DFT results

1. KVO2 in I-42d: r²SCAN+U maximum on-site magnetic moment 1.48 Bohr magnetons, magnetization 0.37 T, energy by which FM order is favored over the best competing order 11.9 meV per magnetic atom
2. AgGaCl6 in P2/c: r²SCAN+rVV10 calculated E_gap 0.53 eV
3. CsGaGeTe4 in I-4: a learned potential, harmonic, on a structure that the potential relaxed and DFT didn't lowest zone-center optical phonon frequency (MLIP, imaginary shown as negative) -15 cm⁻¹, ω_max(Γ) (MLIP, no LO-TO splitting) 258 cm⁻¹, MLIP-predicted frequency of the softest cell-doubling mode (negative for an unstable mode) -14 cm⁻¹, most negative phonon frequency (MLIP, 0 if no imaginary modes) -15 cm⁻¹, maximum phonon frequency (machine-learning potential) 263 cm⁻¹
4. Ti3O4 in P21/m: PBE calculated E_gap 0.00 eV
5. RbMgPt4 in Cmmm: r2SCAN net magnetization 0.00 μ_B/atom
6. Ca2FeO3Cl in P4/nmm: PBE net magnetization 0.00 μ_B/atom
7. LiLuO2 in Pnma: HSE06 calculated smallest valence-to-conduction band separation at the same k-point 6.12 eV
8. MnPdF6 in R-3: PBE maximum on-site magnetic moment 2.41 Bohr magnetons, magnetization 0.00 T, energy by which FM order is favored over the best competing order -23 meV per magnetic atom
9. Sn2GeBr5 in P-3m1: r²SCAN+rVV10 net magnetization 0.00 μ_B/atom
10. Ba2ZrS4 in I4/mmm: diffusion Monte Carlo on cohesion (with LDA's fixed nodes, against r²SCAN+rVV10) ΔE_coh (DMC − DFT) -0.24 eV atom⁻¹
11. Ca2NpF8 in I4/mmm: r2SCAN formation energy from the elements -4.11 eV atom⁻¹
12. Zr6CuPb in Fm-3m: r2SCAN K_0 102 GPa
13. ThRh2P2 in P4/nmm: r2SCAN formation energy from the elements -1.25 eV atom⁻¹
14. LaNiGeN in P4/nmm: r2SCAN formation energy from the elements -0.97 eV atom⁻¹
15. Na5Fe4O9 in C2/m: r²SCAN+U volume per atom 10.8 Å³ per atom
16. LiCrVF6 in P321: r²SCAN+U formation energy from the elements -3.09 eV atom⁻¹
17. Cu3Ge4ReO12 in R-3, transition: Curie: r²SCAN linear response, Monte Carlo Curie temperature from linear-response exchange parameters 260 K
18. SbAsO4 in C2/c: r²SCAN+D4 volume per atom 10.9 Å³ per atom; vs experiment: SbAsO4 (P21/m): volume = 14.65 Å³/atom (diffraction)
19. diiron silicide in P-3m1: r2SCAN maximum on-site magnetic moment 2.83 Bohr magnetons, magnetization 0.00 T, Fermi-level spin polarization magnitude 0.0 %, energy by which FM order is favored over the best competing order -27 meV per magnetic atom
20. Rb2NiAs2 in Pnma: r2SCAN volume per atom 30.2 Å³ per atom
21. Sc4Sb2O in I4/mmm: PBE mass density 5.17 g/cc, energy relative to competing phases 78 meV/atom, cohesive energy (E_coh) 4.99 eV atom⁻¹, N(E_F) 0.63 per eV per atom
22. NiVO4 in C2/c: r²SCAN+U mass density 4.30 g/cc
23. LiGd2Os in Fm-3m: the Hubbard-I limit (on PBEsol, with multiplets scaled to measurement) f-ion valence in the Hubbard-I approximation 3, Hubbard-I excitation energy for fⁿ → fⁿ⁺¹ + valence-band hole 5.2 eV
24. BeBO2F in Pna21: r2SCAN formation energy from the elements -2.91 eV atom⁻¹
25. CoVO4 in C2/m: r²SCAN+U+rVV10 calculated E_gap 2.12 eV
26. LiLuBr4 in P2/c: HSE06 calculated E_gap 5.10 eV
27. TiCu4Al in F-43m: r2SCAN volume per atom 13.0 Å³ per atom
28. Pd2As in Cmc21: r2SCAN K_0 126 GPa
29. CsYMgTe3 in Cmcm: HSE06 calculated E_gap 2.48 eV
30. VCrRh6 in Pmmn: r2SCAN mass density 11.10 g/cc, energy relative to competing phases 13 meV/atom, cohesive energy (E_coh) 5.38 eV atom⁻¹, N(E_F) 0.83 per eV per atom
31. Na5FeO3 in Cm: r2SCAN mass density 2.33 g/cc, energy relative to competing phases 114 meV/atom, cohesive energy (E_coh) 3.29 eV atom⁻¹
32. CsAuCl2 in I4/mcm: DD-r²SCANH with spin-orbit coupling calculated E_gap 5.91 eV